First-principles data

## Cs2Rb3KH6 (C2/m)
r2SCAN+rVV10 results
formation energy: -0.3 eV/atom

## orthorhombic SnZnSrSe4 (Ama2)
r2SCAN+rVV10 shifted to the HSE06 gap results
theoretical optical absorption onset relative to E_g: 0.05 eV
energy at which direct absorption first reaches 10 per micrometre: 3.09 eV
direct contribution to the absorption coefficient at 589 nm: 0.00 per μm
ideal solar conversion efficiency of a 0.5 micron thick PV cell without phonon-assisted absorption: 8.0 %

## tetragonal Mo5Si3 (I4/mcm)
r2SCAN results
compression modulus: 256 GPa
expt.: bulk modulus = 242 GPa (single crystal, average of single-crystal elastic constants)

## orthorhombic C5H2Cl2N4 (P2_12_12_1)
r2SCAN+rVV10 results
average volume per atom: 13 Å³/atom
expt.: volume = 13.51 Å³/atom (120 K, diffraction)

## orthorhombic SrBaAs3 (Cmmm)
r2SCAN+rVV10 results
plasma energy ħω_p: 2.72 eV
√⟨v_F²⟩: 4.49 ×10⁵ m/s
product of resistivity and mean free path: 32.6 ×10⁻¹⁶ Ω m²
smallest principal plasma frequency: 1.69 eV
maximum Drude plasma frequency: 3.40 eV
product of bulk resistivity and mean free path (ρ_0λ) along the optimal axis: 23.0 ×10⁻¹⁶ Ω m²

## tetragonal AuRh2Cr (P4/mmm)
r2SCAN results
average volume per atom: 14 Å³/atom

## Cu2Zn2Ga (C2/m)
r2SCAN results
average volume per atom: 13 Å³/atom

## Sc12Fe6Sn (Im-3)
r2SCAN results
magnetization M: 0.4 μB/atom

## rhombohedral LiNaF2 (R-3m)
r2SCAN results
ab-plane effective electron mass: 0.68 m₀
electron mass parallel to the c-axis: 0.73 m₀

## Yb2Cu(BO3)2 (C2/m)
r2SCAN results
magnetization M: 0.1 μB/atom

## monoclinic WAl2NaO6 (C2/c)
r2SCAN+U shifted to the HSE06 gap results
refractive index for 589 nm light polarised parallel to the b-axis: 1.89
589 nm refractive index along an indicatrix axis inclined at 19° to a: 1.90
index of refraction at 589 nm for light polarized 29° from the c-axis: 2.10

## rhombohedral RhBi2NaO6 (R3)
HSE06 results
theoretical min. direct gap: 1.17 eV
theoretical band gap with SOC: 1.03 eV
theoretical min. direct gap (incl. SOC): 1.10 eV